| compound | symmetry | system | theory | remark | result | measured |
|---|---|---|---|---|---|---|
| AlTi36N40 | P4 | - | r2SCAN meta-GGA | - | ρ 5.14 g cm⁻³; decomposition energy ΔE<sub>d</sub> (compound minus competing phases) 12 meV atom⁻¹; atomization energy per atom 6.60 eV/atom; electronic density of states at the Fermi level N(E<sub>F</sub>) 0.29 per eV per atom | - |
| ScWC2 | P63/mmc | - | r2SCAN meta-GGA | - | B<sub>0</sub> 269 GPa | - |
| K<sub>2</sub>Ni<sub>2</sub>Ti<sub>2</sub>O<sub>7</sub> | P-31m | - | r²SCAN+U | - | formation energy per atom -2.31 eV/atom | - |
| ordered inverse spinel magnesium indate | P4<sub>1</sub>22 | compare: mixture | PBEsol against the same mixture relaxed again | - | formation energy with respect to competing phases (PBEsol) 26 meV atom⁻¹ | - |
| NbNi<sub>8</sub>(110) | I4/mmm | - | DFT (PBEsol) | - | electron work function 4.90 eV | - |
| Cu<sub>3</sub>S<sub>2</sub> | P-42<sub>1</sub>m | - | r2SCAN meta-GGA | - | mean atomic volume 15.3 Å³ per atom | - |
| LaHfNbO<sub>6</sub> | Pna2<sub>1</sub> | - | HSE06 hybrid DFT | - | net magnetic moment μ 0.00 μB/atom | - |
| ScAlTeO<sub>6</sub> | P4<sub>2</sub>nm | - | r²SCAN+rVV10, averaged at 300 K | - | avg. m<sub>h</sub>* 1.77 m0 | - |
| Mg<sub>4</sub>CdS<sub>5</sub>(101) | C2/m | against: water | r²SCAN+rVV10 | - | ionization potential (semilocal DFT) 5.40 eV; CBM depth below vacuum (semi-local functional) 2.83 eV | - |
| Rb3GdSc2O6 | P6322 | - | r2SCAN meta-GGA | the magnetic order is undecided | net magnetic moment μ 0.58 μB/atom | - |
| kesterite copper zinc silicon selenide | - | - | r2SCAN meta-GGA | - | ρ 5.27 g cm⁻³; decomposition energy ΔE<sub>d</sub> (compound minus competing phases) 0 meV atom⁻¹; atomization energy per atom 3.50 eV/atom | Cu2ZnSiSe4 (orthorhombic wurtz-stannite, Pmn21): density = 5.22 g/cm³ (observed) |
| CrB-type nickel monoboride(111) | - | slab: large | BEEF-vdW, on RPBE's structures | - | adsorption energy ΔE_H calculated with the BEEF-vdW functional -0.31 eV; adsorption energy ΔE_S calculated with the BEEF-vdW functional -1.43 eV; hydrogen adsorption energy minus sulfur adsorption energy with the BEEF-vdW functional 1.13 eV | - |
| α-thorium dicarbide | C2/c | He<sub>i</sub> | r2SCAN meta-GGA | - | change in total magnetization of the cell upon insertion of one He atom 0.00 μB | - |
| SrMg2N2 | P-3m1 | - | SCAN | - | net magnetic moment μ 0.00 μB/atom | - |
| Ba<sub>7</sub>Ta<sub>6</sub>O<sub>21</sub> | P6<sub>3</sub>/mmc | - | r²SCAN+rVV10 | - | G-modulus 69 GPa; Young's modulus of elasticity 176 GPa | - |
| Ca<sub>7</sub>GdOF<sub>15</sub> | P-6m2 | - | r2SCAN meta-GGA | - | ρ 4.28 g cm⁻³; decomposition energy ΔE<sub>d</sub> (compound minus competing phases) 236 meV atom⁻¹ | - |
| SrBe<sub>3</sub>O<sub>4</sub> | P6<sub>3</sub>22 | - | r2SCAN meta-GGA | - | mean atomic volume 10.2 Å³ per atom | SrBe3O4 (P-62c): volume = 10.21 Å³/atom (diffraction) |
| SrV11As8O35 | P4 | - | r²SCAN+U | - | formation energy per atom -2.08 eV/atom | - |
| Be<sub>3</sub>ZnPo<sub>4</sub>(11-20) | P3m1 | - | r²SCAN+rVV10 | - | ionisation energy 5.03 eV | - |
| LiHf<sub>2</sub>N<sub>3</sub> | Immm | - | r2SCAN meta-GGA | - | formation energy per atom -1.78 eV/atom | - |
| OsSi<sub>22</sub>O<sub>44</sub>(PO<sub>4</sub>) | C2 | - | r2SCAN meta-GGA | the magnetic order is undecided | maximum on-site magnetic moment 1.41 μB; net magnetization 0.04 T | - |
| Li<sub>2</sub>MgAl<sub>20</sub> | Cmmm | - | r2SCAN meta-GGA | - | mean atomic volume 16.2 Å³ per atom | - |
| nevskite (bismuth monoselenide) | - | - | r²SCAN+D4 | - | ρ 7.88 g cm⁻³; decomposition energy ΔE<sub>d</sub> (compound minus competing phases) 5 meV atom⁻¹; electronic density of states at the Fermi level N(E<sub>F</sub>) 0.06 per eV per atom | density = 8.31 g/cm³ (nevskite, from X-ray cell) |
| LuB2C2 | Pbam | - | r2SCAN meta-GGA | - | formation energy per atom -0.51 eV/atom | - |